rhombohedral AgNa7O4 [R-3m]
functional: WC
ΔHf: -0.99 eV atom⁻¹

monoclinic ClH2Li2P [Pm]
functional: PBE+D3(BJ)
ΔHf: -0.68 eV atom⁻¹

beta-MoSi2 [P6222]
functional: GGA-PBEsol
ΔHf: -0.58 eV atom⁻¹
experiment: MoSi2 (I4/mmm): formation enthalpy -131.9 kJ/mol, or -0.4557 eV/atom (298 K)

orthorhombic CuGaO2 [Cmmm]
functional: vdW-DF-cx
ΔHf: -1.18 eV atom⁻¹

orthorhombic MgO3Sn2 [Cmm2]
functional: SevenNet-0 (machine-learned potential)
ΔHf: -1.63 eV atom⁻¹

rock-salt ScS [Fm-3m]
functional: PET-MAD-S 1.6 (machine-learned potential)
ΔHf: -2.15 eV atom⁻¹
experiment: formation enthalpy -413 kJ/mol (powder, 298 K, mass-loss Knudsen effusion)

NaSnP [P63mc]
functional: r²SCAN
ΔHf: -0.39 eV atom⁻¹

tetragonal O6SrTlV2 [P4/mmm]
functional: PBE+U
ΔHf: -2.33 eV atom⁻¹

cubic BaDyO6SrTa [F-43m]
functional: SevenNet-l3i5 (machine-learned potential)
ΔHf: -3.15 eV atom⁻¹

orthorhombic P2SrV [Cmce]
functional: GGA-PBEsol
ΔHf: -0.69 eV atom⁻¹

Y2O3 [P6/mmm], started as P321
functional: GGA-PBE
ΔHf: -3.40 eV atom⁻¹
experiment: Y2O3 (C): formation enthalpy -1905.3 kJ/mol (298 K)

tetragonal O4SiZr [P-4m2]
functional: MACE-MPA-0 (machine-learned potential)
ΔHf: -2.69 eV atom⁻¹
experiment: O4SiZr (zircon, I41/amd): formation enthalpy -2033.4 kJ/mol

tetragonal GeSe2Sn [P4/mmm]
functional: DFT-LDA
ΔHf: -0.32 eV atom⁻¹

cubic Hf3O8Ti [P-43m]
functional: DFT-LDA
ΔHf: -3.76 eV atom⁻¹

rhombohedral CLaOSc [R3m]
functional: r²SCAN
remark: doubtful: it includes the strain energy of another functional's geometry
ΔHf: -1.77 eV atom⁻¹

SrCd4La [F-43m]
functional: PET-MAD-S 1.6 (machine-learned potential)
ΔHf: -0.36 eV atom⁻¹

Cu5ZnO6 [P-3m1]
functional: SevenNet-0 (machine-learned potential)
ΔHf: -0.58 eV atom⁻¹

tetragonal InNbO7Sr3 [I4mm]
functional: PBE+rVV10L
remark: doubtful: it includes the strain energy of another functional's geometry
ΔHf: -2.59 eV atom⁻¹

orthorhombic C4PbSi3 [Amm2]
functional: PET-MAD-S 1.6 (machine-learned potential)
ΔHf: 0.33 eV atom⁻¹

cubic Fe7Ga14Zr9 [Fm-3m]
functional: GGA-PBE
ΔHf: -0.41 eV atom⁻¹

monoclinic InTe4V [P21/m], spins ferromagnetic
functional: GGA-PBE
remark: doubtful: it includes the strain energy of another functional's geometry
ΔHf: -0.14 eV atom⁻¹

Cu2ZnZrSe4 [I-42m]
functional: r²SCAN
ΔHf: -0.77 eV atom⁻¹

orthorhombic BaCaO6Zr2 [Amm2]
functional: TPSS
ΔHf: -3.31 eV atom⁻¹

trigonal BiSbTe [P3m1]
functional: r2SCAN+D3(BJ)
remark: doubtful: it includes the strain energy of another functional's geometry
ΔHf: -0.09 eV atom⁻¹